Computed values

We ran rev-vdW-DF2 on Ga2PN (P4/mmm) (-1.2% biaxial strain in the (001) plane) and found that its volume per atom is 13.4 Å^3/atom.
When Ba2PtAu (Amm2) is calculated with HSE06, the calculated energy gap is 0.00 eV.
We ran r2SCAN on Au2HPS4 (P1) and found that its calculated smallest direct gap is 2.481 eV.
We ran PBEsol on PbOsF6 (R-3) (remark: doubtful) and found that its maximum atom-resolved spin moment is 1.145 μ_B.
When H4SnNBr3 (R3) is calculated with HSE06, the formation energy is -0.69 eV atom⁻¹.
We ran HSE06 on TaVWRu (P4mm) and found that its calculated energy gap is 0.00 eV.
When YZrIr2Al (I-4m2) (+2.4% uniaxial strain along [001], other dimensions held) is calculated with r2SCAN, the average DOS within approximately ±0.2 eV of the Fermi level is 0.683 states/eV per atom, the ΔE vs. the undeformed cell is 8.168 meV per atom and the stress along the uniaxial loading direction (positive for tension) is 5.249 GPa.
When Fe2PtPd (P4/mmm) (+2.4% biaxial strain in the (001) plane, other dimensions held) is calculated with vdW-DF, the magnetic moment is 1.70 μB per atom.
We ran HSE06 on Ti2Pd2GeSi (R3m) (+2.4% biaxial strain in the (0001) plane, other dimensions held) and found that its calculated smallest direct gap is 1.556 eV.
We ran HSE06 on Ti2NbV2Fe (C2/m) (-4.5% biaxial strain in the (100) plane, other dimensions held) (remark: without LO-TO splitting) and found that its highest Γ-point phonon frequency is 454 1/cm.
When La2Ag2SiSn (P3m1) is calculated with PBEsol, the elastic stiffness c33 is 79.25 GPa, the elastic stiffness c44 is 49.76 GPa, the Hill-averaged Poisson ratio is 0.277, the speed of sound (longitudinal, polycrystalline) is 4.163 km/s, the aggregate shear-wave velocity VS is 2.312 km/s and the Debye temperature (elastic) is 265.5 K.
We ran r2SCAN on Cs2HgF5 (P4/mmm) (remark: without LO-TO splitting) and found that its highest Γ-point phonon frequency is 431 1/cm.
When SrMgSe2 (R-3m) (+1.5% biaxial strain in the (0001) plane, other dimensions held) is calculated with SCAN, the calculated smallest direct gap is 2.818 eV.
When alpha-germanium telluride (R3m) (at 1.5 GPa) is calculated with r2SCAN, the calculated energy gap is 0.48 eV. In experiments on GeTe (R3m) at ambient pressure, the optical gap is 0.5 eV.
When calcium nitride (P-3m1) (+2.4% biaxial strain in the (10-10) plane, other dimensions held) is calculated with HSE06, the calculated smallest direct gap is 2.549 eV, the ΔE vs. the undeformed cell is 8.955 meV per atom and the mean in-plane stress (negative in compression) is 3.280 GPa. Experiment gives unstrained Ca3N2 (α, anti-bixbyite, Ia-3) a band gap of 1.55 eV.
When BaBeSbH (P3m1) is calculated with PET-OMat-S (machine-learned potential), the volume per atom is 21.5 Å^3/atom.
We ran HISS on Co2NiCu3Sn6 (R-3) and found that its volume per atom is 17.4 Å^3/atom.
We ran HSE12s on Hf2CrAuC (P4/mmm) (at 4 GPa) and found that its average DOS within approximately ±0.2 eV of the Fermi level is 0.400 states/eV per atom.
We ran PET-OMat-S (machine-learned potential) on WRuCoCu (Pmmm) and found that its bulk modulus K is 242 GPa.
When Rb2TiCl2Br4 (C2/m) is calculated with r2SCAN (remark: doubtful), the orientationally averaged effective hole mass (harmonic average) is 2.099 m_0.
When BaRhGe3 (I4mm) is calculated with MS-B86bl, the average DOS within approximately ±0.2 eV of the Fermi level is 0.377 states/eV per atom.
We ran LDA on trigonal selenium (P3121) (remark: doubtful: it relaxed to a cell whose proportions differ from the given one's by over 8%) and found that its calculated energy gap is 0.18 eV. Experimentally, Se (P3121) has a band gap of 1.74 eV.
When Zr2Al (I4/mcm) (+4.5% uniaxial strain along [100], other dimensions held) is calculated with HSE06, the calculated energy gap is 0.00 eV. Experiment gives unstrained Zr2Al (phase not stated) a band gap of 0 eV (metallic, no gap).
We ran OFR2 on Sr2CuN2 (I4/mmm) and found that its average DOS within approximately ±0.2 eV of the Fermi level is 0.762 states/eV per atom.
We ran TASK on GaAl4As5 (I-4) and found that its orientationally averaged effective hole mass (harmonic average) is 0.276 m_0.
When GaAl3As2PSb (Pm) (+1% biaxial strain in the (001) plane, other dimensions held) is calculated with GFN1-xTB (tight binding), the ΔE vs. the undeformed cell is 2.213 meV per atom and the mean in-plane stress (negative in compression) is 1.497 GPa.
When SrMg2PAs (P3m1) is calculated with M08-HX, the calculated smallest direct gap is 4.644 eV.
We ran HSE06 on Hg2Al (P21/m) (remark: doubtful: it relaxed to a cell whose proportions differ from the given one's by over 8%) and found that its formation energy is 0.09 eV atom⁻¹.
We ran r2SCAN on Cu4Al3 (Immm) and found that its volume per atom is 12.8 Å^3/atom.
When HfZnCuAl (F-43m) is calculated with PBEsol, the room-temperature resistivity is 21.3 micro-ohm cm.
We ran r2SCAN on magnesium cyanamide (R-3m) and found that its volume per atom is 10.8 Å^3/atom.
We ran optB88-vdW on Fe2CoGe (P4/mmm) (-1% biaxial strain in the (100) plane) and found that its magnetic moment is 1.31 μB per atom. Experiment gives unstrained Fe2CoGe (F-43m) a saturation moment per atom of 1.25 μB (polycrystal, 5 K, SQUID magnetometry at 5 T).